compound & space group & system & theory & remark & result & lab value \\
\hline
Si$_5$C & I-4m2 & -2% uniaxial strain along [001] & r²SCAN & - & near-Fermi-level density of states (DOS, window half-width ≈ 0.2 eV) 0.030 states/eV per atom & - \\
alpha-BeCl2 & Ibam & +1% biaxial strain in the (100) plane & r²SCAN+D3(BJ) & - & calculated smallest valence-to-conduction band gap at the same k-point 7.358 eV & - \\
cubic SrNbO$_3$ & - & at 5 GPa & PBE & doubtful & near-Fermi-level density of states (DOS, window half-width ≈ 0.2 eV) 0.242 states/eV per atom & - \\
TaRuO4 & P21/c & +3.6% uniaxial strain along [001], other dimensions held & PBEsol & - & net magnetic moment μ 0.13 μB per atom & - \\
Mg$_3$CdZn$_2$O$_6$ & P3m1 & - & PBE & - & volume per atom 13.0 A^3/atom & - \\
18H-SiC & P3m1 & - & PET-MAD-S 1.6 (machine-learned potential) & - & volume per atom 10.4 A^3/atom & SiC (R3m): volume = 10.33 Å³/atom (diffraction) \\
Ga$_6$P$_3$As$_2$Sb & Cm & -1% biaxial strain in the (010) plane & GFN1-xTB (tight binding) & - & E$_{strain}$ 1.908 meV atom⁻¹; average in-plane normal stress (+ tensile, − compressive) -1.278 GPa & - \\
In3GaPSb3 & Pmm2 & +1.5% biaxial strain in the (001) plane & PBEsol & - & maximum distance from P to its first-shell neighbors 2.621 Å; ε$_⊥$ (normal to the (001) plane) -1.616 % & - \\
InGe & P6$_3$/mmc & - & PBEsol & - & crystal density 6.605 g/cm3; mean NN distance 2.875 Å; unit-cell parameter a 4.209 Å; lattice parameter c 6.142 Å; In-site bond length averaged over the 6 nearest neighbours 2.875 Å & - \\
In$_2$AlB$_3$As$_6$ & P-6 & - & rev-vdW-DF2 & - & E$_{form}$ 0.43 eV per atom & - \\
GeBiSbS$_4$ & - & freestanding sheet, +0.5% biaxial strain in its plane & PBE & doubtful & ionization potential (IP) 5.77 eV & - \\
Cs$_2$ScTlCl$_6$ & Fm-3m & - & PBE & - & hole effective mass (harmonic mean over directions) 0.661 m_0 & - \\
CuAlO$_2$ & R3m & - & rigid-ion Morse (force field) & - & incompressibility 205 GPa & CuAlO2 (R-3m): bulk modulus = 200 GPa (high-pressure X-ray diffraction) \\
Sn$_5$SiC$_6$ & P31m & - & PBEsol & - & volume per atom 14.8 A^3/atom & - \\
SnPtSSe$_3$ & - & freestanding sheet & HSE06@PBE & doubtful & E$_{vac}$ − E$_{CBM}$ 4.42 eV & - \\
Ba$_2$SrSi$_6$N$_2$O$_{12}$ & P3 & at 6 GPa & PBE & - & hole effective mass (harmonic mean over directions) 1.963 m_0 & - \\
CaCeFe$_2$O$_6$ & R32 & - & PBE & - & net magnetic moment μ 0.54 μB per atom & - \\
TiO$_2$ & Fm-3m & on the lattice of ZrO2 & r²SCAN & - & mean NN distance 2.205 Å; Ti-site bond length averaged over the 8 nearest neighbours 2.205 Å & - \\
ZnSe & - & -1% biaxial strain in the (001) plane & PBE & - & crystal density 5.138 g/cm3; mean NN distance 2.475 Å; min. Se–1NN distance 2.475 Å; maximum distance from Se to its first-shell neighbors 2.475 Å & unstrained ZnSe (F-43m): density = 5.26 g/cm³ (300 K) \\
PbSnSeTe & R3m & at 1 GPa & PBEsol & without LO-TO splitting & highest-frequency Γ mode without LO–TO splitting 126 1/cm & - \\
CuPt-ordered In$_{0.5}$Ga$_{0.5}$P & R3m & - & r²SCAN & without LO-TO splitting & highest-frequency Γ mode without LO–TO splitting 358 1/cm & In0.5Ga0.5P (alloy, F-43m): highest zone-centre phonon = 372 cm⁻¹ (infrared transmission) \\
WTiO$_4$ & Pmn2$_1$ & at 2 GPa & r²SCAN & - & near-Fermi-level density of states (DOS, window half-width ≈ 0.4 eV) 0.403 states/eV per atom & - \\
GaCN2 & P63/mmc & - & optB88-vdW & doubtful: it includes the strain energy of another functional's geometry & E$_{form}$ 0.08 eV per atom & - \\
Mn$_2$PdZn & P4/mmm & +1% biaxial strain in the (001) plane & vdW-DF-C09 & - & net magnetic moment μ 0.00 μB per atom & - \\